Computed values

WMoGe$_{2}$As$_{2}$ (Cm, monoclinic) (temperature: 300) was studied in Boltzmann equation in the hybrid HSE06, where its mean lattice thermal conductivity in HSE06 at 300 K equals 20.3 W/(m K), its lattice thermal conductivity in its worst direction at 300 K by the Boltzmann equation in HSE06 equals 17.94 W/(m K), its ratio of the best direction's lattice thermal conductivity to the worst's at 300 K by the Boltzmann equation in HSE06 equals 1.21 and its share of the lattice thermal conductivity that is tunnelling between modes at 300 K by the Boltzmann equation in HSE06 equals 0.22 %. SnC$_{2}$NH$_{8}$I$_{2}$Br (P1, triclinic) was studied in optB86b-vdW, where its energy of formation equals -0.35 eV/atom. Within perturbation theory (r2SCAN), CsAu (Fm$\bar{3}$m, cubic) (temperature: 600, bands: hse06, carriers: electrons, doping: 19) is found to have an electronic permittivity, as AMSET was given it of 4.0. HfNb$_{4}$O$_{8}$ (Cmce, orthorhombic) was studied in HSE06, where its net moment equals 0.00 μB/atom. SrO2 (I4/mmm) was studied in HSE06, where its highest vibration at Γ, without the longitudinal shift, in HSE06 equals 976 cm⁻¹, its strength of the strongest infrared line in HSE06 equals 588 km/mol per formula unit, its strength per volume of all the infrared lines in HSE06 equals 20.15 km/mol per Å³, its share of the strongest infrared line in the strength of all, in HSE06 equals 70 % and its frequency of the strongest infrared line in HSE06 equals 197 cm⁻¹. In the lab, SrO2 (I4/mmm) shows a highest zone-centre phonon of 865 cm⁻¹ (powder, Raman). Within r2SCAN+rVV10 with independent particles and G0W0's gap, at long wavelengths, GaAlSb$_{2}$ (I$\bar{4}$2d, tetragonal) is found to have a long-wave birefringence by independent particles of 0.009 and a long-wave refractive index by independent particles of 3.37. BaSbSe$_{2}$F (Pmn2$_{1}$, orthorhombic) was studied in r2SCAN+rVV10, where its bulk modulus equals 34 GPa. TaNbMo2C2N2 (Pmm2) was studied in r²SCAN, where its energy of formation equals -0.73 eV/atom.